Simulation summary

Within r²SCAN, Ca2HgP2 [#139] is found to have a V/N of 27.4 Å^3/atom.
Within LDA, alpha-quartz SiO2 [P3221] is found to have a V/N of 12.2 Å^3/atom. When it is measured, the volume is 12.58 Å³/atom (298 K, diffraction).
Within MACE-MPA-0 (machine-learned potential), Mg2PtGaO6 [#146] is found to have a V/N of 10.6 Å^3/atom.
Within r²SCAN, AlGa3Sb4 [#215] is found to have a V/N of 29.0 Å^3/atom.
Within LDA, SiGe3 [R3m] (+3% biaxial strain in the (0001) plane) is found to have a V/N of 22.9 Å^3/atom.
Sr2MgTeO6 [#12] was studied in PBEsol, where its V/N equals 12.4 Å^3/atom.
Within r²SCAN, La3Te2S [#164] is found to have a V/N of 31.1 Å^3/atom.
Within MACE-MPA-0 (machine-learned potential), MgTlO6I [#149] is found to have a V/N of 12.8 Å^3/atom.
scheelite-type lutetium orthovanadate was studied in PBEsol+U, where its V/N equals 11.3 Å^3/atom. Measurements on LuVO4 (I41/amd) find a volume of 12.80 Å³/atom (298 K, diffraction).
CoNb [#123] was studied in PBEsol, where its V/N equals 13.6 Å^3/atom.
TiNbGaC [#164] was studied in PBEsol, where its V/N equals 13.8 Å^3/atom.
β-tungsten trioxide [#60] (at a pressure of 3 GPa) was studied in r²SCAN, where its V/N equals 12.8 Å^3/atom. As measured, WO3 (P21/c) at ambient pressure has a volume of 13.24 Å³/atom (diffraction).
CaLaIrIn [Amm2] was studied in PBEsol, where its V/N equals 26.0 Å^3/atom.
Within r²SCAN, Sr5CdO6 [C2/m] is found to have a V/N of 16.4 Å^3/atom.
Within HSE12s, Nb8AsP7 [Cmm2] is found to have a V/N of 15.8 Å^3/atom.
Within SOGGA, Co2Ni2GePb [#99] is found to have a V/N of 13.3 Å^3/atom.
Within HSE06, Pd3Ag [#221] (-0.75% equibiaxial strain in (001)) is found to have a V/N of 15.5 Å^3/atom.
Within r²SCAN, Au2SnSb2 [#12] is found to have a V/N of 24.1 Å^3/atom.
PbSn2Se2Te [P3m1] was studied in BEEF-vdW, where its V/N equals 31.2 Å^3/atom.
Al3AsSb2 [P3m1] was studied in r²SCAN, where its V/N equals 27.3 Å^3/atom.
CaPbSO6 [#149] was studied in MACE-MPA-0+D3(BJ) (machine-learned potential), where its V/N equals 12.7 Å^3/atom.
CsRbCdZn2O4 [#8] was studied in PBEsol, where its V/N equals 16.5 Å^3/atom.
Within PBEsol, AlB3P2As2 [#156] is found to have a V/N of 14.4 Å^3/atom.
Within PBEsol, InAl3Sb4 [#156] is found to have a V/N of 30.6 Å^3/atom.